DFT results

[r2SCAN+D3(BJ)] C₈H₂₀Cl₄Se₂Sn (P2₁/c), at a pressure of 2 GPa: average volume per atom = 10.4 A^3/atom [expt.: C8H20Cl4Se2Sn (P21/c) at ambient pressure: volume 11.92 Å³/atom (120 K, diffraction)]